First-principles data

## Al₄P₃Sb (space group #38), -1% [100] uniaxial strain
B1WC results
remark: doubtful
theoretical smallest direct gap: 1.141 eV

## Ag2CdGeSe3Te (space group Cm), +1.6% biaxial strain in the (010) plane
HSE06 results
theoretical smallest direct gap: 0.626 eV
energy relative to the unstrained cell: 3.391 meV/atom
mean in-plane stress, positive in tension: 1.205 GPa

## Cl₄K₂Te (space group #139)
rSCAN results
theoretical smallest direct gap: 2.405 eV

## Cd₂MgO₇Zn₄ (space group #8), +0.5% isotropic strain within the (001) plane
optB88-vdW results
theoretical smallest direct gap: 0.965 eV

## MgPb3S4 (space group C2/m)
PBEsol+U results
theoretical smallest direct gap: 1.112 eV

## CaLa₂O₆Sn (space group #148), at the lattice parameters of La₂PbSnO₆
HSE06 results
theoretical smallest direct gap: 5.382 eV

## B₂GaN₂P (space group #119), +1.2% isotropic strain within the (001) plane
HSE06@PBE results
theoretical smallest direct gap: 1.922 eV

## C₆HfSi₅ (space group #146)
LDA results
theoretical smallest direct gap: 1.957 eV

## H₆LaNaRu (space group #216), shear strain of +2.25% between the [001] and [110] directions
HSE06 results
theoretical smallest direct gap: 3.873 eV

## BO₄V (space group #141)
HSE06 results
theoretical smallest direct gap: 2.438 eV

## Ga5PAs4 (space group I-4m2), +1.6% biaxial strain in the (001) plane, other dimensions held
DD-RSH-CAM results
theoretical smallest direct gap: 1.232 eV
experimental value: unstrained Ga5PAs4 (alloy, F-43m): band gap 1.62 eV (300 K)

## Mg3Ta2O8 (space group R-3m)
revM11 results
theoretical smallest direct gap: 11.92 eV

## BGaP₂ (space group #156)
HSEsol results
theoretical smallest direct gap: 1.214 eV

## O₄SbSc (space group #65), +1.6% [010] uniaxial strain
r²SCAN results
theoretical smallest direct gap: 2.276 eV

## Fe₂S₄Sr (space group #87), at the lattice parameters of BaFe₂S₄
HSE06 results
theoretical smallest direct gap: 2.827 eV
largest spin moment on one atom: 3.692 μB

## smithsonite (zinc carbonate), under 6 GPa
MVS results
theoretical smallest direct gap: 5.769 eV

## BaAu2SiTe3Se (space group P1), -0.8% uniaxial strain along [100]
MVS results
theoretical smallest direct gap: 0.957 eV

## AgGaTe2 (space group I-42d)
r²SCAN results
theoretical smallest direct gap: 0.715 eV
experimental value: band gap 1.32 eV (chalcopyrite, direct)

## AlN₄Sc₂Y (space group #160)
HSE06 results
theoretical smallest direct gap: 2.456 eV

## AsAuO₄Pb (space group #2)
BLYP results
theoretical smallest direct gap: 1.589 eV

## AlGa₇S₈ (space group #156), -1% [112̄0] uniaxial strain
HSE06+D3(BJ) results
theoretical smallest direct gap: 2.890 eV
energy relative to the unstrained cell: 0.769 meV/atom
uniaxial stress, positive in tension: -1.190 GPa

## Ag₂AlGaSe₆Zn₂ (space group #1)
HSE06 results
theoretical smallest direct gap: 1.373 eV

## GeSi3 (space group Cmcm), -2.25% biaxial strain in the (001) plane, other dimensions held
GW (G0W0@HSE06) results
theoretical smallest direct gap: 0.963 eV

## mercurous fluoride (space group #139)
revM06 results
theoretical smallest direct gap: 5.259 eV